(11$\bar{2}$0) Si3 Sn1 surface in R3m, H-capped slab of thickness 12.2 Å / rVV10 / CBM depth below vacuum: 3.8 eV
MgCd2ZnS2O2 in Amm2, (110) surface, 7.0 Å film / DFT (PBE) / CBM depth below vacuum: 4.2 eV
Mo1 S3 Se1 W1 in Cm, 2D slab, number of layers: 3 / DFT (PBE) (remark: doubtful) / CBM depth below vacuum: 4.9 eV
BaSrTiO4 in I4mm, (100) surface, 7.9 Å film / DFT (PBEsol) / CBM depth below vacuum: 1.4 eV
(11$\bar{2}$0) Al2 As1 P1 surface in P3m1, 6.0 Å slab / r2SCAN meta-GGA / CBM depth below vacuum: 4.4 eV
(100) Bi1 K1 Mg1 surface in P4/nmm, 4.9 Å slab / r2SCAN meta-GGA / CBM depth below vacuum: 2.0 eV
(10$\bar{1}$0) wurtzite CdTe surface in P6$_{3}$mc, 16.2 Å slab / PW91 / CBM depth below vacuum: 4.3 eV; vs measured: CdTe (F-43m): electron affinity = 4.28 eV
As1 Ga2 N1, (11$\bar{2}$0)-cut slab, around 7 Å in thickness, indices relative to the ordered structure's axes / WC / CBM depth below vacuum: 4.3 eV
(110) Se2 Si1 surface in I$\bar{4}$2d, 6.0 Å slab / r2SCAN meta-GGA / CBM depth below vacuum: 4.3 eV
CdZn4Se5 in I-4m2, (100) surface, 8.1 Å film / DFT (PBEsol) / CBM depth below vacuum: 4.0 eV
HfSiO4 in Cmmm, (010) surface, 9.8 Å film / DFT (PBE) / CBM depth below vacuum: 6.0 eV
(110) Br1 Cl1 Na2 surface in P4/mmm, 14.4 Å slab / r2SCAN+D3(BJ) / CBM depth below vacuum: 1.4 eV